Computed values

cubic TlO4Cl (F-43m), biaxially strained by +3% in the (001) plane by DFT (LDA) -> volume 16.8 Å³ per atom [experiment: unstrained TlO4Cl (F-43m): volume 18.36 Å³/atom (diffraction)]
4H-germanium carbide (P63mc), biaxially strained by +2% in the (0001) plane by DFT-r2SCAN -> lattice constant a 3.292 Å, lattice constant c 10.54 Å, density 5.684 g/cm³, mean distance to the nearest neighbour 1.987 Å, shortest distance from C to its first shell of neighbours 1.981 Å, longest distance from C to its first shell of neighbours 2.009 Å
tetragonal WTa (I41/amd) by DFT-PBE -> density 17.76 g/cm³, mean distance to the nearest neighbour 2.808 Å, lattice constant a 6.483 Å, lattice constant c 6.490 Å
cubic LiMoTa2 (Fm-3m), in the Ta2MoZn lattice by DFT-PBEsol (remark: without LO-TO splitting) -> top optical phonon 453 cm⁻¹
trigonal AlGaIn4As6 (P3m1) by PET-OMAD-S (machine-learned potential) -> lowest optical phonon at the zone centre (negative if imaginary) 28.32 cm⁻¹
magnetite (ferroferric oxide) (Fd-3m) by PET-OMat-S (machine-learned potential) -> volume 11.2 Å³ per atom [experiment: volume 10.57 Å³/atom (diffraction)]
tetragonal MgGeO2 (P4mm), 1 GPa by DFT (LDA) -> calculated band gap 1.31 eV
GaAl3As4 (P2/m), +2% biaxial strain in the (100) plane by DFT-r2SCAN -> density of states within about 0.2 eV of the Fermi level 0.233 states/eV per atom
tetragonal Cu2SrS2 (I4/mmm), in the BaCu2S2 lattice by DFT-PBEsol -> calculated smallest direct gap 0.846 eV
orthorhombic NbMnS4 (Amm2), biaxially strained by +2.4% in the (100) plane by DFT (LDA) -> net moment 0.00 μB per atom
orthorhombic Sn2Ag3Co3 (Pmm2) by MACE-MPA-0 (machine-learned potential) (remark: without LO-TO splitting) -> top optical phonon 196 cm⁻¹
hexagonal ReWS4 (P-6m2) by rev-vdW-DF2 -> volume 17.8 Å³ per atom
tetragonal VCdAg2F8 (I-4) by PBE+U -> lattice constant a 5.667 Å, lattice constant c 10.36 Å
orthorhombic Cu3AgO2 (Cmce), biaxially strained by +2% in the (001) plane by DFT (LDA) -> mean electron mass 0.89 electron masses
Hg2Zn5STe6 (R3m) by Stillinger-Weber (force field) (remark: without LO-TO splitting) -> top optical phonon 389 cm⁻¹
FePt2Ni (P4/mmm), -2.4% uniaxial strain along [001] by DFT-PBE -> lattice constant a 2.743 Å, lattice constant c 7.225 Å, density 15.42 g/cm³, mean distance to the nearest neighbour 2.648 Å, shortest distance from Ni to its first shell of neighbours 2.646 Å, longest distance from Ni to its first shell of neighbours 2.743 Å [experiment: unstrained FePt2Ni (ferronickelplatinum, P4/mmm): a = 3.871, c = 3.635 Å, density 15.39 g/cm³ (calculated from X-ray cell)]